DFT results

## strontium hydride bromide (space group P4/nmm)
DFT (PBE) results
cell volume per atom: 22.3 Å3/atom
experiment: volume = 21.99 Å³/atom (diffraction)

## AlCeSi (space group I4_1md)
PET-OMat-S (machine-learned potential) results
cell volume per atom: 21.4 Å3/atom

## silver antimonate (space group P4/mbm)
DFT-LDA results
cell volume per atom: 12.0 Å3/atom
experiment: AgSbO3 (Fd-3m): volume = 13.44 Å³/atom (298 K, diffraction)

## InGaP2 (space group Pmn21)
PET-OMAD-S (machine-learned potential) results
cell volume per atom: 22.6 Å3/atom

## InGaN2 (space group C2/m)
DFT (PBE) results
cell volume per atom: 11.4 Å3/atom

## Ni4Lu3YSb4 (space group P-43m)
DFT (PBEsol) results
cell volume per atom: 19.9 Å3/atom

## InScYN3 (space group Imm2)
r2SCAN meta-GGA results
cell volume per atom: 13.0 Å3/atom

## HgYCsS3 (space group Cmcm)
DFT (PBEsol) results
cell volume per atom: 27.7 Å3/atom

## SnCa3Te4 (space group Pm-3m)
DFT (PBEsol) results
remark: doubtful
cell volume per atom: 31.5 Å3/atom

## ordered Ge0.5Si0.5O2 (space group P2_1)
DFT (PBEsol) results
cell volume per atom: 14.7 Å3/atom

## CuBaF4 (space group Cmc2_1)
SevenNet-0 (machine-learned potential) results
cell volume per atom: 15.1 Å3/atom
experiment: volume = 14.46 Å³/atom (diffraction)

## NbSbO5 (space group Cc)
MACE-MPA-0 (machine-learned potential) results
cell volume per atom: 12.4 Å3/atom

## Hg2PBr (space group R3m)
DFT-LDA results
cell volume per atom: 28.2 Å3/atom

## niobium carbide (space group P6_3/mmc)
MACE-MPA-0 (machine-learned potential) results
cell volume per atom: 13.2 Å3/atom
experiment: NbC (Fm-3m): volume = 11.16 Å³/atom (diffraction)

## TiSi3C4 (space group P3m1)
DFT (PBE) results
cell volume per atom: 11.2 Å3/atom

## LuScTaNbO8 (space group P2)
DFT (PBE) results
cell volume per atom: 12.3 Å3/atom